Computed values

At the DFT-HSE06 level, MgZnZrTiN₄ in P2/m shows a volume of 10.5 Å³ per atom.
At the DFT-HSE06 level, Co2PtNiAlSi in I212121 shows a volume of 13.2 Å³ per atom.
At the SevenNet-l3i5 (machine-learned potential) level, Ba₃InO in Pm3̄m (biaxial ε∥ = +3%, (001) plane) shows a volume of 35.6 Å³ per atom.
According to DFT-r2SCAN, In₂GaTe₃ in P3̄m1 (biaxial ε∥ = +2%, (0001) plane) has a volume of 29.1 Å³ per atom.
At the r²SCAN+D4 level, CdMg₄S₄Se in I4̄m2 (biaxial ε∥ = -4.5%, (110) plane) shows a volume of 22.8 Å³ per atom.
At the r²SCAN+rVV10+SOC level, SnReS₄ in Cm shows a volume of 20.4 Å³ per atom.
According to PET-OMat-S (machine-learned potential), TaSi₂ in Cmcm has a volume of 15.0 Å³ per atom. In the lab, TaSi2 (P6422) shows a volume of 14.47 Å³/atom (diffraction).
At the DFT-PBEsol level, Zn3Ga3SbAs2S3 in Cm shows a volume of 22.0 Å³ per atom.
According to HISS, Ga₂NAs in P3m1 (biaxial ε∥ = -1%, (0001) plane) has a volume of 16.1 Å³ per atom.
At the rVV10 level, In₃N₂ in C2/m shows a volume of 16.3 Å³ per atom.
According to r²SCAN+rVV10, PtPO₂F₆ in Cmmm has a volume of 12.4 Å³ per atom.
According to DFT-PBEsol, Ca₂HgSSe₂ in Cmc2₁ has a volume of 28.8 Å³ per atom.
According to MS-PBEl, MoRuRhSi in I4/mmm has a volume of 13.4 Å³ per atom.
At the r²SCAN+D3(BJ)-ATM level, SrAl2Se4 in Cccm shows a volume of 26.6 Å³ per atom.
According to DFT-PBEsol, HgMgSe₂ in Cm (under 4 GPa) has a volume of 25.5 Å³ per atom.
According to MACE-MPA-0 (machine-learned potential), As2Te2Se in Immm has a volume of 27.1 Å³ per atom.
According to DFT-HSE06, Zr3PdPt2Zn3In3 in Imm2 (at 10 GPa) has a volume of 16.8 Å³ per atom.
At the LAK level, InVO₄ in F4̄3m shows a volume of 27.1 Å³ per atom. In the lab, InVO4 (Cmcm) shows a volume of 13.53 Å³/atom (diffraction).
At the DFT-r2SCAN level, SrSiO₃ in P2₁2₁2₁ shows a volume of 14.2 Å³ per atom. Experiment gives SrSiO3 (C2/c) a volume of 14.92 Å³/atom (293 K, diffraction).
According to HSE06+D3(BJ), HfSn₂S₆ in R3̄ (under 2 GPa) has a volume of 20.9 Å³ per atom.
According to GFN1-xTB (tight binding), SnGe₃ in P4̄m2 has a volume of 26.1 Å³ per atom.
At the DFT-PBEsol level, Zn₃WN₄ in I4̄2m shows a volume of 12.0 Å³ per atom.
At the GAM level, InGaBP₃ in P6₃mc shows a volume of 19.3 Å³ per atom.
At the PET-OMat-S (machine-learned potential) level, GeSiO3 in R-3 shows a volume of 13.9 Å³ per atom.